compound  space group  case  experimental value  method  remark  result
Cd3SSe2  R3  -  -  DFT (r2SCAN)  -  calculated smallest valence-to-conduction band gap at the same k-point 1.188 eV
Ga2Se3  P6122  -  Ga2Se3 (α, sphalerite, F-43m): smallest direct gap 2.1 eV  HSE06@PBE  -  calculated smallest valence-to-conduction band gap at the same k-point 2.080 eV
Pb2Zn2SeTe3  R3m  -  -  hybrid DFT (HSE06)  -  calculated smallest valence-to-conduction band gap at the same k-point 1.693 eV
HfSn3O6  P4/mmm  at 2 GPa  -  revTPSS  -  calculated smallest valence-to-conduction band gap at the same k-point 1.764 eV
Nb2S5  C2  -  -  hybrid DFT (HSE06)  -  calculated smallest valence-to-conduction band gap at the same k-point 1.419 eV
WMoO6  P4mm  external pressure of 6 GPa  -  HSE06@PBE  -  calculated smallest valence-to-conduction band gap at the same k-point 1.839 eV
InGa2P3  Cc  -  -  HSE06@PBE  -  calculated smallest valence-to-conduction band gap at the same k-point 2.380 eV
ZnCr2O4  I41/amd  -  -  PBEsol0  -  calculated smallest valence-to-conduction band gap at the same k-point 4.963 eV; largest local magnetic moment (spin contribution) 2.436 μB
SnGeSb4Te8  -  nanosheet  -  HSE03  doubtful: the k-points may have missed a band edge, or a crossing of bands  calculated smallest valence-to-conduction band gap at the same k-point 0.938 eV
Pb2F3Cl  R3m  -  -  HSE06@PBE  -  calculated smallest valence-to-conduction band gap at the same k-point 5.276 eV
rutile magnesium fluoride  P42/mnm  -  band gap 12.0 eV  hybrid DFT (HSE06)  -  calculated smallest valence-to-conduction band gap at the same k-point 9.092 eV
MgZn5Se3Te3  P3m1  -  -  HSEsol  -  calculated smallest valence-to-conduction band gap at the same k-point 1.543 eV
lonsdaleite (C)  P63/mmc  -  C (diamond, Fd-3m): smallest direct gap 7.3 eV  HSE06@PBE  -  calculated smallest valence-to-conduction band gap at the same k-point 6.290 eV
YInAlN3  P3m1  -  -  HSEsol  -  calculated smallest valence-to-conduction band gap at the same k-point 2.931 eV
Y2AlN3  P-3m1  external pressure of 8 GPa  -  DFT (LDA)  -  calculated smallest valence-to-conduction band gap at the same k-point 1.180 eV
rock salt magnesium sulphide  Fm-3m  uniaxial strain ∥ [001]: -1.5%  -  GW (G0W0@PBE)  -  calculated smallest valence-to-conduction band gap at the same k-point 5.301 eV
HgMgSeTe  R3m  [11-20], [0001] shear strain component = +6.75%  -  GW (G0W0@PBE)  -  calculated smallest valence-to-conduction band gap at the same k-point 0.818 eV
NaSbBr2Cl2  Pm  ε_biax = +2% in the (100) plane  -  PBE0@PBE  -  calculated smallest valence-to-conduction band gap at the same k-point 3.630 eV
HgFI  P-4m2  -  -  RPBE+D3  -  calculated smallest valence-to-conduction band gap at the same k-point 0.723 eV
calcium tungsten oxide  I41/a  -  -  DFT-PBE  -  calculated smallest valence-to-conduction band gap at the same k-point 4.108 eV
InGa2P2As  Imm2  -  -  HSE06@PBE  -  calculated smallest valence-to-conduction band gap at the same k-point 1.161 eV
zinc blende magnesium selenide  -  -  band gap 4.0 eV (zincblende)  HSE06@PBE  -  calculated smallest valence-to-conduction band gap at the same k-point 3.437 eV
Sr2ScNbO6  P4/mmm  with the lattice vectors of Ca2ScNbO6  -  DFT-PBE  -  calculated smallest valence-to-conduction band gap at the same k-point 0.865 eV
WSeTe  P3m1  biaxially strained by -3.6% in the (0001) plane, cell otherwise fixed  -  HSE06@PBE  -  calculated smallest valence-to-conduction band gap at the same k-point 1.165 eV
BaTe2  I4/mcm  -1% biaxial strain in the (001) plane  -  GW (G0W0@PBE)  -  calculated smallest valence-to-conduction band gap at the same k-point 1.622 eV
Sn2Ge2Se5S3  -  nanosheet  -  HSE06@PBE  -  calculated smallest valence-to-conduction band gap at the same k-point 1.022 eV
Pb2ZrTiO6  Imm2  -  -  GLLB-SC  -  calculated smallest valence-to-conduction band gap at the same k-point 4.496 eV
GaAlSeO6  P-421m  -  -  DFT (LDA)  -  calculated smallest valence-to-conduction band gap at the same k-point 0.439 eV
MoSTe  R3m  -  -  DFT (r2SCAN)  -  calculated smallest valence-to-conduction band gap at the same k-point 1.457 eV
iron pyrite (FeS2)  -  -  -  hybrid DFT (HSE06)  -  calculated smallest valence-to-conduction band gap at the same k-point 1.859 eV
boron antimonide  F-43m  -  -  PW91  -  calculated smallest valence-to-conduction band gap at the same k-point 2.546 eV
alpha-quartz SiO2  P3221  -  SiO2 (P42/mnm): optical gap 8.75 eV (single crystal, 290 K, optical absorption threshold)  PBE0@PBE  -  calculated smallest valence-to-conduction band gap at the same k-point 8.763 eV